DFT results

- brownmillerite-type Sr2Co2O5 (Ima2, no. 46): optB86b-vdW magnetic moment per atom 0.13 μB/atom
- BaMn2Sb2 (I4/mmm): optB88-vdW (remark: in its own antiferromagnetic order) magnetic moment per atom 0.00 μB/atom
- Bi1 Eu1 O9 W2 (Pnma, no. 62): optB88-vdW magnetic moment per atom 0.46 μB/atom
- sursassite Mn2Al3Si3O11(OH)3: vdW-DF3-opt2 (remark: in its own antiferromagnetic order) magnetic moment per atom 0.00 μB/atom
- Co4 Nb2 O9 (P-3c1, no. 165): HSEsol (remark: in its own antiferromagnetic order) magnetic moment per atom 0.00 μB/atom
- C15 LuFe2 (Fd-3m): PBE0 magnetic moment per atom 1.44 μB/atom [lab value: saturation moment per atom 0.99 μB (4.2 K, saturation magnetization)]
- barium chromate(V) (R-3m, no. 166): B3LYP (remark: in its own antiferromagnetic order) magnetic moment per atom 0.00 μB/atom
- hexagonal Laves phase LaOs2: r2SCAN0 magnetic moment per atom 0.00 μB/atom
- filled skutterudite EuRu4Sb12: r2SCAN0 magnetic moment per atom 0.41 μB/atom [lab value: saturation moment per atom 0.429 μB (filled skutterudite, single crystal, printed per Eu)]
- Pt2 Tm1 (Fd-3m, no. 227): rev-vdW-DF2 (remark: 4f moments left out) magnetic moment per atom 0.00 μB/atom
- 1T-vanadium(II) chloride: BLYP (remark: it relaxed far from the starting structure; in its own antiferromagnetic order) magnetic moment per atom 0.00 μB/atom
- Co2 Na7 O6 (C2/c, no. 15): PBE0 magnetic moment per atom 0.07 μB/atom